LiO2 (P42/mnm); HSEsol; volume 9.4 Å³/atom; vs experimental value: LiO2 (Fm-3m): volume = 8.59 Å³/atom (diffraction)